Compound	Space group	System	Functional	Remark	Result	measured
SiSTe	R3̄m	-	rVV10	-	density of states within about 0.2 eV of the Fermi level 0.405 states/eV per atom	-
cuprous aluminum tetrabromide	I4̄	on the lattice of CuAlCl4	PET-MAD-S 1.6 (machine-learned potential)	-	lowest optical phonon at the zone centre (negative if imaginary) 66.21 cm⁻¹	-
KAgC₂	P4/mmm	-2.25% biaxial strain in the (110) plane	PBEsol	without LO-TO splitting	highest zone-center phonon frequency 2051 cm⁻¹	unstrained KAgC2 (P4/mmm): highest zone-centre phonon = 1963 cm⁻¹ (Raman)
Pd₂Ag₂Al	I4/mmm	-	HSE06	-	bulk modulus 120 GPa	-
KRuSe2	R3m	-	HSE06	doubtful: the run may have ended in a false, metastable or unconverged electronic or spin state	formation energy -0.62 eV per atom	-
Sc₃Al₂GaN₆	P3m1	-	r2SCAN	doubtful: two programs disagree under PBEsol	lattice thermal conductivity along the c axis at 300 K 21.67 W/(m K)	-
NiAl₂	P3̄m1	-	SevenNet-l3i5 (machine-learned potential)	-	volume 14.1 Å³ per atom	-
In₂AlGaTeSe₃	Cm	-	PET-MAD-S 1.6 (machine-learned potential)	-	volume 28.9 Å³ per atom	-
Ti₄InGeC₂	P6̄m2	-	PBEsol	-	bulk modulus 152 GPa	-
FrBe₂BO₃F₂	R32	-	DD-r2SCANH	-	computed smallest direct gap 9.972 eV	-
Ba₃InO₅	I4/mcm	-	MACE-MPA-0 (machine-learned potential)	-	formation energy -2.23 eV per atom	-
BaAgPO₄	I4̄	-	PBE0	-	computed band gap 4.84 eV	-
Ca₂Pd₃Au	R3̄m	-	rMS-RPBEl	-	volume 19.6 Å³ per atom	-
TlCdRhCl₆	P312	-	HSE06	-	lattice constant a 6.545 Å; lattice constant c 7.107 Å; density 3.983 g/cm³; mean distance to the nearest neighbour 2.478 Å; shortest distance from Tl to its first shell of neighbours 3.250 Å; longest distance from Tl to its first shell of neighbours 3.250 Å	-
beta-tungsten monoboride	Cmcm	+1.2% uniaxial strain along [010]	r2SCAN	without LO-TO splitting	highest zone-center phonon frequency 688 cm⁻¹	-
NiPtF₆	R3̄	-0.75% biaxial strain in the (10-10) plane	HSE06	-	volume 12.4 Å³ per atom	unstrained NiPtF6 (R-3): volume = 12.00 Å³/atom (diffraction)
Cs₄BeAs₂	R3̄m	-	HSE06	-	computed smallest direct gap 1.783 eV	-
Ca₂CuSi	Fm3̄m	-	vdW-DF-cx	-	formation energy -0.28 eV per atom	-
Ni₂GeO₆	C2/m	-	PBEsol+DMFT	-	largest lasting moment of a d shell in the paramagnet 0.048 μB; largest instantaneous moment of a d shell 1.189 μB	-
LiGa₂Ge	P4/mmm	-	PBEsol	-	elastic constant C33 89.85 GPa; elastic constant C44 18.91 GPa; Drude plasma energy (mean over directions) 9.558 eV; Drude plasma energy (in the basal plane) 9.109 eV; Drude plasma energy (along c) 10.40 eV; resistivity times mean free path, ρλ (mean over directions) 7.480 10⁻¹⁶ Ω m²	-
Sr2RuZnO6	C2/m	-	MACE-MPA-0 (machine-learned potential)	-	lowest optical phonon at the zone centre (negative if imaginary) 54.00 cm⁻¹	-
Ta₃W₄Mo	Pmm2	-	PBEsol	-	density of states within about 0.2 eV of the Fermi level 0.804 states/eV per atom; shear modulus (Hill average) 91.59 GPa; Young's modulus (Hill average) 246.5 GPa; Poisson's ratio (Hill average) 0.345; longitudinal speed of sound in a polycrystal 4.751 km/s; transverse speed of sound in a polycrystal 2.308 km/s	-
SrPtSO₆	P312	-	BEEF-vdW	without LO-TO splitting	highest zone-center phonon frequency 706 cm⁻¹	-
BaSr₂Zn₃O₆	C2	-	r2SCAN	-	mean electron effective mass 0.38 electron masses	-